DFT results

With GGA-PBEsol, we obtain for MnTi<sub>2</sub>SnO<sub>6</sub> (R3) (under biaxial strain of +2% in the (0001) plane) a volume of 11.6 Å³ per atom.
With r²SCAN+D3(BJ)-ATM, we obtain for fluorite-type SrCl<sub>2</sub> (Fm-3m) a volume of 28.1 Å³ per atom. As measured, it has a volume of 28.30 Å³/atom (diffraction).
Calculations on MgBi<sub>2</sub>TiO<sub>6</sub> (R3) (under biaxial strain of +1.6% in the (0001) plane) with DFT-LDA yield a volume of 12.3 Å³ per atom.
Calculations on AlGa5P6 (Cm) (-1% biaxial strain in the (100) plane) with GFN1-xTB (tight binding) yield a volume of 22.0 Å³ per atom.
Calculations on HfTiNbN<sub>3</sub> (P-3m1) with r²SCAN yield a volume of 10.6 Å³ per atom.
With CHGNet 0.3.0 (machine-learned potential), we obtain for zinc-blende AlAs (F-43m) (-0.5% biaxial strain in the (001) plane) a volume of 23.5 Å³ per atom. When unstrained AlAs (F-43m) is measured, the volume is 22.67 Å³/atom (diffraction).
Calculations on Ti<sub>2</sub>Pt<sub>2</sub>GeSi (P-4m2) with r²SCAN yield a volume of 17.2 Å³ per atom.
Calculations on AuAg (Imma) with PET-OMat-S (machine-learned potential) yield a volume of 17.8 Å³ per atom.
Calculations on Ag6AlSb (Pmm2) (+1% uniaxial strain along [010]) with PET-OMAD-S (machine-learned potential) yield a volume of 17.5 Å³ per atom.
Calculations on CaPbHfTiO<sub>6</sub> (Pm) with MACE-MPA-0 (machine-learned potential) yield a volume of 13.4 Å³ per atom.
With GGA-PBE, we obtain for TiFePdSi<sub>2</sub> (I-4m2) a volume of 14.3 Å³ per atom.
With PET-OMat-S (machine-learned potential), we obtain for TaTi3Si4 (Pmmm) (+0.5% biaxial strain in the (100) plane) a volume of 15.1 Å³ per atom.
With GGA-PBE, we obtain for cubic ZrO2 (Fm-3m) a volume of 11.2 Å³ per atom. In the lab, it shows a volume of 10.99 Å³/atom (diffraction).
With GGA-PBEsol, we obtain for LuH<sub>2</sub>Cl (P6/mmm) a volume of 14.8 Å³ per atom.
Calculations on SiC (P6<sub>3</sub>/mmc) with revTPSS yield a volume of 8.3 Å³ per atom. Experiment gives SiC (R3m) a volume of 10.36 Å³/atom (diffraction).
Calculations on ordered CdS<sub>0.5</sub>Te<sub>0.5</sub> (P3m1) with GGA-PBEsol yield a volume of 29.0 Å³ per atom.